[DFT (PBEsol)] Al3CuNiCo (space group #99), (110) surface plane, thickness t = 4.1 Å: surface formation energy = 1.9 J/m2
[rVV10] In2SiS3 (space group #2), two-dimensional crystal, 3 ML: average nearest-neighbour interatomic distance = 2.399 Å, thickness d from the bottommost to the topmost atom = 16.08 Å, mean interlayer distance = 5.901 Å
[DFT (PBEsol)] SrTe (space group P63/mmc), (10-10) surface, 11.9 Å film: conduction band minimum below the vacuum level = 3.4 eV [lab value: SrTe (Fm-3m): electron affinity 2.4 eV (temperature dependence of conductivity and thermionic emission)]
[SevenNet-0 (machine-learned potential)] AgPdSc (space group #63) (remark: without LO-TO splitting): highest phonon wavenumber at q = 0 (without LO–TO splitting) = 224 1/cm